We ran PBEsol on an I_Se center in Hg1 S1 Se1 Zn1 [#25] (1 in 8) and found that its unit-cell edge length a is 4.022 Å, its b-axis lattice constant is 4.117 Å, its unit-cell edge length c is 5.884 Å, its mean dopant-site bond length (CN = 4) is 2.896 Å and its volume change per atom is 2.863 %.
We ran PBE on H2 Li1 Na1 [#123] (remark: doubtful: it includes the strain energy of another functional's geometry) and found that its formation energy referenced to the Fm-3m phases of LiH and NaH is 66.38 meV per atom.
When the (110) face of Ag1 Na1 O1 [#216] (5.9 Å film) is calculated with MACE-MPA-0 (machine-learned potential), the surface energy σ is 0.33 J/m2.
We ran r2SCAN on a Ge_Ga center in chalcopyrite LiGaTe2 [#122] (1 in 10) and found that its net magnetic moment of the simulation cell (spin only) is 1 Bohr magnetons and its largest single-site spin moment (m_max) is 0.128 Bohr magnetons.
We ran HSE06@PBE on the (0001) face of K3 P1 [#194] (5.1 Å film) and found that its electron affinity χ is 1.73 eV.
We ran PBE on Al1 Ge1 Sr1 [#187] and found that its E_f is -0.47 eV atom⁻¹.
We ran PET-OMat-S (machine-learned potential) on a free-standing 2D crystal of Bi1 Sb1 Sn1 Te4 [#160] (1 layer) (remark: doubtful: it includes the strain energy of another functional's geometry) and found that its E_f is -0.21 eV atom⁻¹.
When O3 Ru1 Sr1 [#63] is calculated with PBEsol, the unit-cell edge length a is 3.206 Å, the b-axis lattice constant is 9.983 Å and the unit-cell edge length c is 7.389 Å.
We ran PBE on LaSnPb2 [P4/mmm] and found that its volume is 29.9 Å3/atom.
When Fe1 Ni1 Si2 [#4] is calculated with PET-OMat-S (machine-learned potential), the volume is 11.0 Å3/atom.
We ran PBEsol+D3(BJ) on the (100) surface of Cd2ZnS2Se [Imm2] (4.1 Å film) and found that its electron affinity χ is 3.73 eV.
When SiGe [P3m1] is calculated with PBE, the computed widest gap in the density of states around EF is 0.307 eV and the computed energy gap between occupied and unoccupied states is 0.307 eV. In the lab, Si0.5Ge0.5 (alloy, amorphous) shows an optical gap of 1.45 eV (film, hydrogenated a-Si,Ge:H, about 50 at.% Ge, glow discharge, Tauc plot).
We ran LDA on a neutral V_S center (site 2 of 6) in Mo4 S6 Se1 Te1 [#156] (36-atom cell) and found that its computed energy gap between occupied and unoccupied states is 0.000 eV.
When C1 Hf2 N1 [#10] is calculated with PBEsol, the DOS near EF (about ±0.4 eV) is 0.226 states/eV per atom.
We ran PBEsol+D3(BJ) on a neutral V_Be center in beta-BeO (32-atom cell) and found that its net magnetic moment of the simulation cell (spin only) is 2 Bohr magnetons and its largest single-site spin moment (m_max) is 0.404 Bohr magnetons.
We ran SevenNet-l3i5 (machine-learned potential) on a neutral V_In center in Al1 Cu2 In1 O4 [#164] (32-atom cell, from the pure elements) and found that its energy of formation is 5.01 eV.
When the (11-20) face of C1 Ge2 Si1 [#160] (3.5 Å film) is calculated with PBE+D3(BJ), the ionization energy is 4.84 eV.
When S substituting for Se in CuSe2 [Pa-3] (12.5% S) is calculated with PBE, the unit-cell edge length a is 6.135 Å and the mean dopant-site bond length (CN = 4) is 2.435 Å.
When the (11-20) face of LiNbO3-type LiTaO3 (10.3 Å film) is calculated with r2SCAN+D3(BJ), the electron affinity χ is 3.24 eV.
When the (001) face of rutile HfO2 [#136] (6.4 Å film) is calculated with PBEsol (remark: doubtful), the computed direct band gap is 4.201 eV. Measurements on bulk HfO2 (monoclinic, P21/c) find a smallest direct gap of 5.61 eV (powder, 300 K, diffuse reflectance).
We ran r2SCAN on the (100) surface of SiHfO4 [P4/nbm] (5.0 Å film) (remark: doubtful: it includes the strain energy of another functional's geometry) and found that its surface energy σ is 0.80 J/m2.
When a neutral V_Hf center (4-fold site) in Ge2 Hf1 N4 [#160] (28-atom cell, from the pure elements) is calculated with PBE (remark: doubtful: it includes the strain energy of another functional's geometry), the energy of formation is 11.24 eV.
When a (010)-oriented slab of O4 Si1 Sn1 (about 10 Å thick ({110} on the underlying tetragonal axes), with S for the outermost O) is calculated with PBE, the computed electronic band gap is 0.00 eV.
We ran GFN1-xTB (tight binding) on Ge2 Si1 Sn1 [#157] and found that its formation energy referenced to the P3m1 phases of SnGe3 and SnSi3 is -41.95 meV per atom.
When a free-standing 2D crystal of Ga1 In1 Se2 [#160] (1 layer) is calculated with PBE+D3(BJ), the energy of cleavage is 0.31 J/m2.
When the (11-20) face of NiAs-type VP [#194] (12.4 Å film) is calculated with PBEsol, the WF is 4.49 eV.
We ran HSE06@PBE on the (001) face of rock-salt PbSe (15.2 Å film) and found that its electron affinity χ is 3.68 eV. Measurements on PbSe (Fm-3m) find an electron affinity of 4.2 eV.
We ran optB86b-vdW on Ca1 Sb2 Zn2 [#164] (remark: doubtful: it includes the strain energy of another functional's geometry) and found that its E_f is -0.45 eV atom⁻¹.
We ran MACE-MPA-0 (machine-learned potential) on a neutral C vacancy (next to 3 Si and 1 Sn) in SnSi7C8 [F-43m] (32-atom cell, from the pure elements) and found that its energy of formation is 1.61 eV.
When the (100) face of Nb1 Ta1 Te8 [#89] (19.4 Å film) is calculated with r2SCAN, the surface energy σ is 0.11 J/m2.
When the (100) face of MnP-type WP [#62] (11.5 Å film) is calculated with PBE, the WF is 4.92 eV.
We ran PBE on a Zn_Li center in Ca1 H6 Ir1 Li1 [#216] (1 in 4) (remark: doubtful) and found that its net magnetic moment of the simulation cell (spin only) is 0.234 Bohr magnetons and its largest single-site spin moment (m_max) is 0.030 Bohr magnetons.